NiPtV6 (Pm-3)
functional: PET-OMat-S (machine-learned potential)
remark: without LO-TO splitting
maximum zone-center phonon frequency (no LO-TO splitting): 334 1/cm

PdSrTe (P-6m2)
functional: vdW-DF3-opt1
V/N: 26.2 A^3/atom

Re2NbTa3 (P4/mmm)
functional: MS-PBEl
heat of formation: -0.31 eV atom⁻¹

Ag2SrSe2 (P-3m1)
functional: HSE06
calculated electronic band gap: 1.49 eV

GaAgZr4 (I422)
functional: r2SCAN
V/N: 20.8 A^3/atom

Rh4Cr (I4/mmm)
functional: MS-B86bl
density of states within about 0.2 eV of the Fermi energy: 1.111 states/eV per atom

Zn4HgTe4S (I-4)
functional: PET-OMAD-S (machine-learned potential)
Debye temperature from elastic wave velocities: 206.0 K

In3GaAlSb5 (Cm)
functional: PET-OMat-S+D3(BJ) (machine-learned potential)
bulk modulus B0: 45 GPa

zinc-blende PbTe
functional: PBEsol
V/N: 46.8 A^3/atom
measured: PbTe (Fm-3m): volume = 33.73 Å³/atom (diffraction)

TlCaSbI4Br2 (C2)
functional: r2SCAN
remark: without LO-TO splitting
maximum zone-center phonon frequency (no LO-TO splitting): 191 1/cm

Lu2YAlO6 (R-3), on the lattice of La2YAlO6
functional: PET-MAD-S 1.6+D3(BJ) (machine-learned potential)
wavenumber of the lowest-lying optical phonon at the Brillouin zone centre (negative if imaginary): 127.8 1/cm

Cs2LiAlCl6 (P-3m1)
functional: PBEsol
remark: without LO-TO splitting
maximum zone-center phonon frequency (no LO-TO splitting): 422 1/cm

PbSO (P21212)
functional: SCAN+rVV10
V/N: 20.9 A^3/atom

CuCaF6 (R-3), (0001) in-plane biaxial strain of +1.6%
functional: PBEsol
remark: without LO-TO splitting
maximum zone-center phonon frequency (no LO-TO splitting): 550 1/cm

La2TeSeHF (Imm2)
functional: r2SCAN+rVV10
heat of formation: -2.42 eV atom⁻¹

Au2RbCs3Sb2 (Pm)
functional: EV93
mh* (harmonic average over directions): 1.427 m_0

Zn2Cd3Te5 (R3m)
functional: PBEsol0
calculated direct band gap: 2.106 eV
measured: Zn0.40Cd0.60Te (alloy, F-43m): band gap = 1.84 eV (film, 4.5 K, exciton photoluminescence plus binding energy)

Co4MoZr (F-43m)
functional: HSE06
calculated electronic band gap: 0.00 eV

TiSrBaSe4 (P21/m)
functional: PBE0+SOC
V/N: 30.6 A^3/atom

Li2AuZr (Pmm2)
functional: HSEsol+SOC
density of states within about 0.2 eV of the Fermi energy: 0.421 states/eV per atom
mean Fermi speed: 4.770 10⁵ m/s

double perovskite TaScBa2O6 (Fm-3m)
functional: PET-OMAD-S (machine-learned potential)
remark: without LO-TO splitting
maximum zone-center phonon frequency (no LO-TO splitting): 794 1/cm

ReSrF6 (R-3)
functional: r2SCAN
heat of formation: -3.06 eV atom⁻¹

L12 Pd3V, (111) in-plane biaxial strain of +2.4%
functional: MEAM (force field)
remark: not the ground state
V/N: 14.8 A^3/atom
measured: unstrained Pd3V (I4/mmm): volume = 14.34 Å³/atom (diffraction)

InAu2 (Fd-3m)
functional: HSE06
remark: doubtful
density of states within about 0.2 eV of the Fermi energy: 0.344 states/eV per atom